Calculated properties

In experiments on Li2In2GeS6 (Cc), a = 12.165, b = 7.084, c = 12.131 Å (single crystal, 296 K, single-crystal diffraction, on the paper's own axes).
Q: What does DFT (r2SCAN) give for Li₂In₂GeS₆ (space group Cc)?
A: The lattice constant a is 12.299 Å, the lattice constant b is 7.163 Å, the lattice constant c is 12.246 Å and the cell angle β is 110.04 degrees.